crystal & symmetry & system & method & remark & result & expt. \\
\hline
ordered Sn$_{0.1}$Si$_{0.9}$ & R3m & Sb substituting for Sn, site fraction 1/4 & MACE-MPA-0 (machine-learned potential) & - & substitutional energy 0.16 eV & - \\
B$_{2}$NP & P3m1 & neutral P vacancy, 36-atom cell, chemical potentials of the pure elements & DFT (PBEsol) & - & E$_{f}$ 2.44 eV & - \\
Ta$_{2}$ZrC$_{3}$(001) surface & Immm & thickness t = 4.8 Å & DFT (PBE) & - & D(E) averaged from about 0.2 eV below to about 0.2 eV above E$_{F}$ 0.687 states/eV per atom & - \\
Zn$_{2}$PBr & R3m & two-dimensional crystal, 1-layer & BLYP+D3 & - & formation energy from the elements -0.43 eV atom⁻¹ & - \\
tetragonal LaOCl(101) surface & - & thickness t = 14.2 Å & BLYP & - & ionization potential (IP) 5.89 eV & - \\
NbWS3Se & P3m1 & - & rev-vdW-DF2 & - & unit cell dimension a 3.280 Å; unit-cell edge length c 12.37 Å & - \\
B2 CoAl & Pm-3m & (110) surface, 11.9 Å film & WC & doubtful: it includes the strain energy of another functional's geometry & surface energy γ 2.33 J m⁻² & - \\
IrO2 & Pa-3 & - & r2SCAN meta-GGA & - & cell volume per atom 9.7 Å³/atom & IrO2 (P42/mnm): volume = 10.68 Å³/atom (diffraction) \\
Ga$_{3}$AlPAs$_{2}$Sb & Cm & - & rev-vdW-DF2 & doubtful: it includes the strain energy of another functional's geometry & formation energy referenced to the Cm phases of Ga$_{4}$PAs$_{2}$Sb and Al$_{4}$PAs$_{2}$Sb -5.995 meV per atom & - \\
Pt3NiSi4 & Pmc21 & - & DFT (PBE) & - & cell volume per atom 14.6 Å³/atom & - \\
GaN(10$\bar{1}$0) surface & - & thickness t = 8.3 Å & HSE06@PBE & - & ionization potential (IP) 6.54 eV & GaN (P63mc): ionisation energy = 7.5 eV (p-type; sum of electron affinity and band gap) \\
C15 Cr$_{2}$Nb & - & - & r2SCAN meta-GGA & doubtful & D(E) averaged from about 0.4 eV below to about 0.4 eV above E$_{F}$ 0.931 states/eV per atom & - \\